Calculated properties

| crystal | symmetry | case | theory | remark | highest phonon wavenumber at q = 0 (without LO–TO splitting) [cm⁻¹] | lab value |
|---|---|---|---|---|---|---|
| barium aluminum niobate | Fm-3m | - | PBE | without LO-TO splitting | 720 | - |
| intermetallic HfNi6Al | P4/mmm | - | MACE-MPA-0 (machine-learned potential) | without LO-TO splitting | 288 | - |
| HfRu2N3 | P-3m1 | - | SevenNet-0 (machine-learned potential) | doubtful: it relaxed to a cell whose proportions differ from the given one's by over 8%; without LO-TO splitting | 703 | - |
| intermetallic Fe2CoNi | Cmcm | - | PET-OMat-S (machine-learned potential) | without LO-TO splitting | 286 | - |
| intermetallic YAuCu4 | F-43m | - | SevenNet-l3i5 (machine-learned potential) | without LO-TO splitting | 275 | - |
| YScPb | I4/mmm | - | PET-OMat-S (machine-learned potential) | without LO-TO splitting | 202 | - |
| GeSi3 | R3m | under 3 GPa | GFN1-xTB (tight binding) | without LO-TO splitting | 471 | Si0.75Ge0.25 (diamond-type random alloy, Fd-3m): highest zone-centre phonon = 502 cm⁻¹ (film, 300 K, Raman scattering) |
| rock-salt hafnium mononitride | - | -1% [001] uniaxial strain | RPBE | without LO-TO splitting | 494 | - |